DFT results

GGA-PBE predicts that ScLuS3 (R-3c) has a density of 4.439 g/cm³, a mean distance to the nearest neighbour of 2.477 Å, a lattice constant a of 6.838 Å, a lattice constant c of 17.52 Å and a mean distance from the S site to its 3 nearest neighbours of 2.575 Å.
SevenNet-l3i5 (machine-learned potential) predicts that orthorhombic intermetallic V$_3$Mn$_3$Sn$_2$ (Amm2, No. 38) ((001) plane strained biaxially by -1.6%) has a volume of 14.3 Å³ per atom.
GGA-PBEsol predicts that tetragonal TiYAl$_2$O$_6$ (titanium yttrium aluminum oxide) (P4/mmm, No. 123) has a volume of 9.7 Å³ per atom.
GGA-PBE predicts that tetragonal intermetallic Pt$_2$CuIn (P4/mmm, No. 123) (uniaxial strain ε = +1% along [100]) has a volume of 15.9 Å³ per atom.
DFT-LDA predicts that trigonal ordered CdS$_{0.5}$Te$_{0.5}$ (P3m1, No. 156) ((0001) plane strained biaxially by +2%) has a lowest optical phonon at the zone centre (negative if imaginary) of 31.97 cm⁻¹.
When FeGe (P6/mmm) is measured, the ordered moment is 1.67 μB (hexagonal, for Fe, 4.2 K). r²SCAN predicts that hexagonal FeGe (P6/mmm) has a density of states within about 0.2 eV of the Fermi level of 0.554 states/eV per atom, a spin polarisation near the Fermi level of -7.00 % and a largest spin moment on one atom of 2.132 μB.
GGA-PBEsol gives orthorhombic RbAl$_3$C$_5$ (rubidium aluminum carbide) (Amm2, No. 38) a formation energy of 0.76 eV per atom.
When unstrained LiNbO3 (R3c) is measured, the volume is 10.62 Å³/atom (300 K, diffraction). PET-OMAD-S (machine-learned potential) gives monoclinic LiNbO$_3$ (lithium niobium oxide) (P2$_1$/c, No. 14) (uniaxial strain ε = -0.75% along [100]) a volume of 11.9 Å³ per atom.
PBE+D3(BJ) gives monoclinic TaPtSe$_4$ (tantalum platinum selenide) (P2/m, No. 10) (at a pressure of 1 GPa) a lattice constant a of 5.650 Å, a lattice constant b of 3.614 Å, a lattice constant c of 6.235 Å, a density of 9.026 g/cm³ and a mean distance to the nearest neighbour of 2.553 Å.
MACE-MPA-0 (machine-learned potential) predicts that rhombohedral Cd$_2$BiTaO$_6$ (cadmium bismuth tantalum oxide) (R$\bar{3}$, No. 148) ((0001) plane strained biaxially by -1%) has a volume of 14.1 Å³ per atom.
PET-MAD-S 1.6 (machine-learned potential) predicts that Hg4ZnTe5 (I-4m2) has a volume of 34.0 Å³ per atom.
MACE-MPA-0 (machine-learned potential) gives rhombohedral CdZrO$_3$ (cadmium zirconium oxide) (R3c, No. 161) (uniaxial strain ε = +1.5% along [1$\bar{1}$00]) an energy relative to the unstrained cell of 1.590 meV/atom and a uniaxial stress, positive in tension of 2.526 GPa.
MACE-MPA-0 (machine-learned potential) predicts that tetragonal Cu$_3$CoSb$_2$ (copper cobalt antimonide) (P4mm, No. 99) has a formation energy of 0.07 eV per atom.
AM05+U predicts that Li3Fe3PdO8 (R-3m) (-0.8% biaxial strain in the (0001) plane) has a largest spin moment on one atom of 4.271 μB.
MACE-MPA-0 (machine-learned potential) predicts that L10 PdZn (P4/mmm) (+2% uniaxial strain along [100], other dimensions held) has an energy relative to the unstrained cell of 3.196 meV/atom and a uniaxial stress, positive in tension of 3.400 GPa.
vdW-DF2 gives Li3As (P63/mmc) a lowest optical phonon at the zone centre (negative if imaginary) of 79.69 cm⁻¹.